PBE gives Li2SnF6 (P-31m) (remark: without LO-TO splitting) a maximum zone-center phonon frequency (no LO-TO splitting) of 531 cm-1.
LAK predicts that hexagonal-diamond germanium (+3.6% (0001) biaxial strain) (remark: without LO-TO splitting) has a maximum zone-center phonon frequency (no LO-TO splitting) of 283 cm-1. Measurements on unstrained Ge (4-layer polytype, P63/mmc) find a highest zone-centre phonon of 299 cm⁻¹ (powder, Raman).
PET-OMat-S (machine-learned potential) predicts that Ga2Al2AsSb3 (R3m) (-0.75% uniaxial strain along [0001]) (remark: without LO-TO splitting) has a maximum zone-center phonon frequency (no LO-TO splitting) of 325 cm-1.
MACE-MPA-0 (machine-learned potential) predicts that RbLiTa2O6 (R3m) (remark: without LO-TO splitting) has a maximum zone-center phonon frequency (no LO-TO splitting) of 891 cm-1.
LDA gives Ti3CN2 (P-3m1) (+1.5% (0001) biaxial strain) (remark: without LO-TO splitting) a maximum zone-center phonon frequency (no LO-TO splitting) of 660 cm-1.
SevenNet-l3i5 (machine-learned potential) predicts that TiCo6Al6 (P6/mmm) (remark: without LO-TO splitting) has a maximum zone-center phonon frequency (no LO-TO splitting) of 432 cm-1.
rigid-ion Morse (force field) gives TiSn3O8 (Immm) ([100] axis strained uniaxially by -3%) (remark: without LO-TO splitting) a maximum zone-center phonon frequency (no LO-TO splitting) of 885 cm-1.
PET-OMat-S (machine-learned potential) predicts that a sheet of GeSSe (+3% biaxial strain in its plane) (remark: without LO-TO splitting) has a maximum zone-center phonon frequency (no LO-TO splitting) of 336 cm-1.
SevenNet-l3i5 (machine-learned potential) predicts that Cd3ZnSn2O8 (Pm) (remark: without LO-TO splitting) has a maximum zone-center phonon frequency (no LO-TO splitting) of 587 cm-1.
PW91 predicts that Mg3Sb2 (P-3m1) (-3% biaxial strain in the (10-10) plane) (remark: without LO-TO splitting) has a maximum zone-center phonon frequency (no LO-TO splitting) of 262 cm-1.
PET-MAD-S 1.6 (machine-learned potential) gives Ba2HfTiSe6 (Pmm2) (remark: without LO-TO splitting) a maximum zone-center phonon frequency (no LO-TO splitting) of 262 cm-1.
PBEsol gives a 2D slab of InGaS2 (-0.5% equibiaxial in-plane strain) (remark: without LO-TO splitting) a maximum zone-center phonon frequency (no LO-TO splitting) of 337 cm-1.
LDA gives Al2PSb (P3m1) (-1.5% uniaxial strain along [11-20]) (remark: without LO-TO splitting) a maximum zone-center phonon frequency (no LO-TO splitting) of 419 cm-1.
PBE gives TaTe4 (tantalum tetratelluride) (P4/mcc) (-3.6% (001) biaxial strain) (remark: without LO-TO splitting) a maximum zone-center phonon frequency (no LO-TO splitting) of 180 cm-1.
PET-OMAD-S (machine-learned potential) predicts that Ga3SbAs2 (P3m1) (remark: without LO-TO splitting) has a maximum zone-center phonon frequency (no LO-TO splitting) of 251 cm-1.
PBE+D3 predicts that CsAu (cesium auride) (Pm-3m) (remark: without LO-TO splitting) has a maximum zone-center phonon frequency (no LO-TO splitting) of 57 cm-1.